{"compound": "MnFeNi2", "space_group": "Pmmm", "system": "+1% biaxial strain in the (001) plane", "method": "PET-OMat-S (machine-learned potential)", "remark": "doubtful: it relaxed to a cell whose proportions differ from the given one's by over 8%", "volume [Å³ per atom]": 11.8}
{"compound": "Ta2CrCN2", "space_group": "P-6m2", "method": "DFT-PBEsol", "volume [Å³ per atom]": 10.0}
{"compound": "NiCu4", "space_group": "C2/m", "system": "+0.5% biaxial strain in the (100) plane", "method": "DFT (LDA)", "volume [Å³ per atom]": 10.8}
{"compound": "zinc-blende cadmium(II) telluride", "space_group": "F-43m", "system": "+2% biaxial strain in the (111) plane", "method": "DFT-PBE", "volume [Å³ per atom]": 37.2, "measured": "unstrained CdTe (F-43m): volume = 34.01 Å³/atom (diffraction)"}
{"compound": "B2Te5", "space_group": "I4/m", "method": "DFT-PBEsol", "volume [Å³ per atom]": 25.4}
{"compound": "BaFe2TiO6", "space_group": "R-3c", "method": "PBE+U", "volume [Å³ per atom]": 14.8}
{"compound": "ScCuOS", "space_group": "Pmm2", "method": "MACE-MPA-0 (machine-learned potential)", "volume [Å³ per atom]": 14.7}
{"compound": "SiZr2TiO8", "space_group": "I-4", "method": "SevenNet-0 (machine-learned potential)", "volume [Å³ per atom]": 10.6}
{"compound": "AgCuPdSn", "space_group": "F-43m", "method": "WC", "volume [Å³ per atom]": 16.1}
{"compound": "WReTe4", "space_group": "P2_1/m", "system": "at 6 GPa", "method": "vdW-DF-cx", "volume [Å³ per atom]": 23.1}
{"compound": "Fe5Pt2Ni3", "space_group": "P4/mmm", "system": "+0.5% biaxial strain in the (001) plane", "method": "DFT-PBEsol", "volume [Å³ per atom]": 12.0}
{"compound": "AgAl", "space_group": "P-6m2", "system": "+2.4% biaxial strain in the (0001) plane", "method": "DFT-PBE", "volume [Å³ per atom]": 17.4, "measured": "unstrained AgAl (R-3m): volume = 17.18 Å³/atom (diffraction)"}